Simulation summary

formula, space group, system, theory, remark, result, measured
CaMoS2Cl, I-4m2, -3% uniaxial strain along [100], DFT-LDA, doubtful, total energy per atom referenced to zero strain 4.549 meV per atom, -
matlockite-type CaFCl, -, -, rev-vdW-DF2, -, volume 17.0 Å^3/atom, volume = 17.23 Å³/atom (diffraction)